DFT (PBE) run on Hf₄WSi₅ in R3̄m, rhombohedral (remark: doubtful) finished: mean density of states in a window of roughly ±0.2 eV centred on EF = 0.279 states/eV per atom
PET-OMat-S (machine-learned potential) run on BaSrMo₂O₆ in P4/mmm, tetragonal finished: volume per atom = 14 Å^3/atom
DFT-LDA run on orthorhombic sodium tetrafluoroborate, (001)-plane biaxial strain: -1% finished: volume per atom = 10 Å^3/atom; vs experiment: unstrained NaBF4 (Cmcm): volume = 12.11 Å³/atom (diffraction)
r²SCAN+rVV10 run on Sb₂Te₃ (antimony telluride) in R3̄m, rhombohedral, 6 GPa finished: min. optical phonon freq. at Γ (imag. as negative) = 60.18 cm⁻¹
revPBE run on zinc-blende indium arsenide in F4̄3m, cubic, (001)-plane biaxial strain: +2% finished: volume per atom = 31 Å^3/atom; vs experiment: unstrained InAs (F-43m): volume = 27.79 Å³/atom (diffraction)
rev-vdW-DF2 run on HfTiNb₂N₄ in P2/m, monoclinic (remark: doubtful: it includes the strain energy of another functional's geometry) finished: E_form = -1.6 eV per atom
RPBE run on Hf₃GeO₈ in P4/mmm, tetragonal (remark: doubtful: it includes the strain energy of another functional's geometry) finished: E_form = -2.6 eV per atom
PBE+D3(BJ) run on HfGe₂TiO₈ in Pmm2, orthorhombic finished: calculated VBM–CBM gap = 2.1 eV